[PBEsol] tetragonal strontium titanium trioxide (SrTiO3) (P4mm, No. 99): lattice parameter along the a axis = 3.894 Å, unit cell dimension c = 3.904 Å, density ρ = 5.147 g/cc, average nearest-neighbour interatomic distance = 2.082 Å, shortest Ti nearest-neighbor distance = 1.896 Å; vs measured: SrTiO3 (Pm-3m): density 5.13 g/cm³ (synthetic)
[r²SCAN] orthorhombic ZrIr2Si (Cmcm, No. 63), -1.5% equibiaxial strain in (010): lattice parameter along the a axis = 3.671 Å, b-axis length = 9.791 Å, unit cell dimension c = 6.810 Å, density ρ = 13.67 g/cc, average nearest-neighbour interatomic distance = 2.506 Å, shortest Zr–X distance (X in the first shell) = 2.760 Å
[r2SCAN+D3(BJ)] triclinic C16H11ClO (P1, No. 1), under uniaxial strain of +0.75% in the [010] direction: lattice parameter along the a axis = 3.820 Å, b-axis length = 6.479 Å, unit cell dimension c = 12.05 Å, density ρ = 1.469 g/cc, average nearest-neighbour interatomic distance = 1.168 Å, shortest O–X distance (X in the first shell) = 1.226 Å; vs measured: C16H11ClO (P1): a = 3.865, b = 6.523, c = 12.17 Å (single crystal, 100 K, single-crystal X-ray diffraction, on the paper's own axes)
[HSE06] triclinic Ag4In4Se5S3 (P1, No. 1), -2% equibiaxial strain in (001): lattice parameter along the a axis = 6.791 Å, b-axis length = 7.134 Å, unit cell dimension c = 8.739 Å, density ρ = 5.419 g/cc, average nearest-neighbour interatomic distance = 2.527 Å, shortest S–X distance (X in the first shell) = 2.467 Å
[PBEsol] Ta5VCo10 (Immm), +1.5% biaxial strain in the (001) plane: lattice parameter along the a axis = 6.828 Å, b-axis length = 7.802 Å, unit cell dimension c = 7.573 Å, density ρ = 12.72 g/cc, average nearest-neighbour interatomic distance = 2.468 Å, shortest V–X distance (X in the first shell) = 2.409 Å
[r²SCAN] monoclinic Sr12Si3GeO4 (Pm, No. 6), under uniaxial strain of +3% in the [001] direction: lattice parameter along the a axis = 7.075 Å, b-axis length = 10.07 Å, unit cell dimension c = 7.371 Å, density ρ = 4.022 g/cc, average nearest-neighbour interatomic distance = 2.696 Å, shortest Sr–X distance (X in the first shell) = 2.557 Å
[PBEsol] hexagonal CaCuBi (P6_3/mmc, No. 194): lattice parameter along the a axis = 4.530 Å, unit cell dimension c = 8.101 Å, density ρ = 7.211 g/cc, average nearest-neighbour interatomic distance = 2.846 Å, shortest Bi nearest-neighbor distance = 2.615 Å; vs measured: a = 4.559, c = 8.053 Å (BeZrSi type)
[r²SCAN] orthorhombic strontium pyroniobate (Sr2Nb2O7) (Cmc2_1, No. 36), under uniaxial strain of -3% in the [100] direction: lattice parameter along the a axis = 3.845 Å, b-axis length = 27.02 Å, unit cell dimension c = 5.863 Å, density ρ = 5.158 g/cc, average nearest-neighbour interatomic distance = 2.000 Å, shortest Sr–X distance (X in the first shell) = 2.462 Å; vs measured: Sr2Nb2O7 (Cmc21): a = 3.933, b = 26.726, c = 5.683 Å (on the paper's own axes); unstrained Sr2Nb2O7 (Cmc21): density 5.206 g/cm³ (from XRD lattice parameters)
[r²SCAN] rhombohedral BaPb3 (R-3m, No. 166), -0.8% equibiaxial strain in (0001): lattice parameter along the a axis = 7.363 Å, unit cell dimension c = 25.93 Å, density ρ = 9.319 g/cc, average nearest-neighbour interatomic distance = 3.379 Å, shortest Pb–X distance (X in the first shell) = 3.183 Å, maximum first-shell Pb–neighbour separation r_max = 4.180 Å; vs measured: unstrained BaPb3 (Mg3In type, R-3m): density 9.62 g/cm³ (single crystal, X-ray density, single-crystal X-ray diffraction); unstrained BaPb3 (hR9, R-3m): a = 7.287, c = 25.77 Å
[r2SCAN+D3(BJ)] trigonal NbW3S3Se5 (P3m1, No. 156): lattice parameter along the a axis = 3.291 Å, unit cell dimension c = 25.36 Å, density ρ = 7.923 g/cc, average nearest-neighbour interatomic distance = 2.494 Å, shortest Se–X distance (X in the first shell) = 2.527 Å, maximum first-shell Se–neighbour separation r_max = 2.538 Å
[r²SCAN] Cd2Sn2AsSb3 (C2): lattice parameter along the a axis = 14.22 Å, b-axis length = 6.481 Å, unit cell dimension c = 6.446 Å, density ρ = 5.635 g/cc, average nearest-neighbour interatomic distance = 2.722 Å, β angle of the conventional unit cell = 116.4 degrees
[r²SCAN] tetragonal Co4AuGa5 (P4/mmm, No. 123): lattice parameter along the a axis = 2.858 Å, unit cell dimension c = 15.48 Å, density ρ = 10.26 g/cc, average nearest-neighbour interatomic distance = 2.502 Å
[PBEsol] tetragonal Mn5Ga2Ge (I-4m2, No. 119), +1% equibiaxial strain in (001) (remark: not the ground state): lattice parameter along the a axis = 3.751 Å, unit cell dimension c = 13.89 Å, density ρ = 8.274 g/cc, average nearest-neighbour interatomic distance = 2.530 Å, shortest Mn–X distance (X in the first shell) = 2.526 Å, maximum first-shell Mn–neighbour separation r_max = 2.653 Å
[PBEsol] tetragonal Ni3Pt4Cu (P4/mmm, No. 123), at 5 gigapascals: lattice parameter along the a axis = 2.680 Å, unit cell dimension c = 14.14 Å, density ρ = 16.67 g/cc, average nearest-neighbour interatomic distance = 2.585 Å, shortest Ni–X distance (X in the first shell) = 2.575 Å, maximum first-shell Ni–neighbour separation r_max = 2.680 Å
[PBEsol] orthorhombic NiCuIr (Imma, No. 74), at 4.5 gigapascals: lattice parameter along the a axis = 4.564 Å, b-axis length = 4.663 Å, unit cell dimension c = 6.546 Å, density ρ = 14.99 g/cc, average nearest-neighbour interatomic distance = 2.423 Å, mean Ir-site bond distance (CN = 16) = 2.739 Å
[PBEsol] Co4RhNiAl6 (Imm2): lattice parameter along the a axis = 4.048 Å, b-axis length = 5.708 Å, unit cell dimension c = 12.15 Å, density ρ = 6.617 g/cc, average nearest-neighbour interatomic distance = 2.450 Å, shortest Rh–X distance (X in the first shell) = 2.503 Å
[r²SCAN] orthorhombic WV3O8 (Cmmm, No. 65), -2% equibiaxial strain in (001): lattice parameter along the a axis = 6.345 Å, b-axis length = 6.435 Å, unit cell dimension c = 5.941 Å, density ρ = 6.362 g/cc, average nearest-neighbour interatomic distance = 1.909 Å, shortest W–X distance (X in the first shell) = 1.916 Å
[r²SCAN] tetragonal Ta3B2 (P4/mbm, No. 127), -3% equibiaxial strain in (110): lattice parameter along the a axis = 6.160 Å, unit cell dimension c = 3.194 Å, density ρ = 15.49 g/cc, average nearest-neighbour interatomic distance = 2.214 Å, shortest B–X distance (X in the first shell) = 1.837 Å, maximum first-shell B–neighbour separation r_max = 1.938 Å; vs measured: unstrained Ta3B2 (U3Si2 type, P4/mbm): a = 6.176, c = 3.284 Å; unstrained Ta3B2 (tetragonal, P4/mbm): density 14.92 g/cm³ (theoretical density from lattice)
[r²SCAN] stannite Cu2ZnGeSe4 (I-42m): lattice parameter along the a axis = 5.579 Å, unit cell dimension c = 11.19 Å, density ρ = 5.541 g/cc, average nearest-neighbour interatomic distance = 2.405 Å, shortest Zn–X distance (X in the first shell) = 2.477 Å, maximum first-shell Zn–neighbour separation r_max = 2.477 Å; vs measured: a = 5.61 Å (reported as stannite, Cu/Zn disorder likely, X-ray diffraction), density 5.48 g/cm³ (stannite, pycnometry)
[r²SCAN] monoclinic Pd2NiSi4 (C2/m, No. 12), under uniaxial strain of -0.8% in the [100] direction: lattice parameter along the a axis = 6.378 Å, b-axis length = 3.731 Å, unit cell dimension c = 8.949 Å, density ρ = 6.169 g/cc, average nearest-neighbour interatomic distance = 2.392 Å, shortest Si–X distance (X in the first shell) = 2.325 Å
[HSE06] orthorhombic Ca4N2Se (Cmcm, No. 63), at 10 gigapascals: lattice parameter along the a axis = 3.592 Å, b-axis length = 11.77 Å, unit cell dimension c = 11.69 Å, density ρ = 3.594 g/cc, average nearest-neighbour interatomic distance = 2.399 Å, shortest N–X distance (X in the first shell) = 2.291 Å
[r²SCAN] rhombohedral Mg2Ni3Si (R-3m, No. 166), under uniaxial strain of -2% in the [0001] direction: lattice parameter along the a axis = 4.972 Å, unit cell dimension c = 10.74 Å, density ρ = 5.473 g/cc, average nearest-neighbour interatomic distance = 2.413 Å, shortest Ni–X distance (X in the first shell) = 2.295 Å, maximum first-shell Ni–neighbour separation r_max = 2.831 Å; vs measured: unstrained Mg2Ni3Si (R-3m): a = 5.004, c = 11.089 Å
[HSE06] scheelite-type barium tungsten oxide, under uniaxial strain of -3.6% in the [001] direction: lattice parameter along the a axis = 5.720 Å, unit cell dimension c = 12.26 Å, density ρ = 6.379 g/cc, average nearest-neighbour interatomic distance = 1.937 Å, shortest O–X distance (X in the first shell) = 1.783 Å, maximum first-shell O–neighbour separation r_max = 1.783 Å; vs measured: unstrained BaWO4 (I41/a): a = 5.604, c = 12.708 Å (X-ray powder diffraction); unstrained BaWO4 (tetragonal, I41/a): density 6.35 g/cm³
[HSE06] KTaO3 (Pm-3m): lattice parameter along the a axis = 3.986 Å, density ρ = 7.027 g/cc, average nearest-neighbour interatomic distance = 2.158 Å; vs measured: a = 3.989 Å (perovskite), density 7.012 g/cm³ (cubic perovskite)
[PBEsol] cubic Ti3Ni (Pm-3n, No. 223): lattice parameter along the a axis = 4.872 Å, density ρ = 5.808 g/cc, average nearest-neighbour interatomic distance = 2.508 Å
[PBEsol] tetragonal Fe6Ga2N (P4/mmm, No. 123), +0.8% equibiaxial strain in (001): lattice parameter along the a axis = 3.733 Å, unit cell dimension c = 6.967 Å, density ρ = 8.356 g/cc, average nearest-neighbour interatomic distance = 2.151 Å, shortest Ga–X distance (X in the first shell) = 2.537 Å, maximum first-shell Ga–neighbour separation r_max = 2.642 Å
[r²SCAN] tetragonal La3Ni2S6 (I4/mmm, No. 139): lattice parameter along the a axis = 4.638 Å, unit cell dimension c = 22.45 Å, density ρ = 4.994 g/cc, average nearest-neighbour interatomic distance = 2.567 Å, shortest Ni–X distance (X in the first shell) = 2.347 Å, maximum first-shell Ni–neighbour separation r_max = 2.347 Å
[r²SCAN] beta-Ga2Se3 (Cc), -1% uniaxial strain along [001]: lattice parameter along the a axis = 6.706 Å, b-axis length = 11.85 Å, unit cell dimension c = 6.623 Å, density ρ = 4.995 g/cc, average nearest-neighbour interatomic distance = 2.383 Å, shortest Se–X distance (X in the first shell) = 2.337 Å; vs measured: Ga2Se3 (Cc): a = 6.66 Å (diffraction structure determination, on the paper's own axes)
[HSE06] monoclinic Cu2ZnSiSSe3 (Cm, No. 8), 67% unlike-species pairs, Cm ordering: lattice parameter along the a axis = 7.694 Å, b-axis length = 7.756 Å, unit cell dimension c = 6.707 Å, density ρ = 4.934 g/cc, average nearest-neighbour interatomic distance = 2.271 Å
[r²SCAN] Ta3VCo2 (Fmm2): lattice parameter along the a axis = 4.903 Å, b-axis length = 8.468 Å, unit cell dimension c = 8.457 Å, density ρ = 13.46 g/cc, average nearest-neighbour interatomic distance = 2.520 Å
[r²SCAN] trigonal Lu3PBi2 (P-3m1, No. 164): lattice parameter along the a axis = 4.188 Å, unit cell dimension c = 10.51 Å, density ρ = 10.13 g/cc, average nearest-neighbour interatomic distance = 2.945 Å, shortest P–X distance (X in the first shell) = 2.838 Å, maximum first-shell P–neighbour separation r_max = 2.838 Å
[r²SCAN] tetragonal Sr2Pd3ZnGe4 (P-4m2, No. 115), under uniaxial strain of -1% in the [001] direction: lattice parameter along the a axis = 4.395 Å, unit cell dimension c = 10.25 Å, density ρ = 7.130 g/cc, average nearest-neighbour interatomic distance = 2.699 Å, shortest Ge–X distance (X in the first shell) = 2.521 Å, maximum first-shell Ge–neighbour separation r_max = 2.572 Å